How well do first-principles methods describe Cr3NAs (I4/mcm)?

Lattice constant c. Experiment gives 8.066 Å (tetragonal antiperovskite). Calculations give 8.107 Å with r2SCAN.

Lattice constant a. In the lab it is 5.36 Å (tetragonal antiperovskite). Calculations give 5.309 Å with r2SCAN.

Volume. Experiment gives 11.59 Å³/atom (diffraction). Calculations give 11.9 Å³/atom with r2SCAN, 11.45 Å³/atom with PBE, 11.3 Å³/atom with r²SCAN+rVV10, 11.26 Å³/atom with PET-OMat-S (machine-learned potential) and 11.24 Å³/atom with SevenNet-0 (machine-learned potential).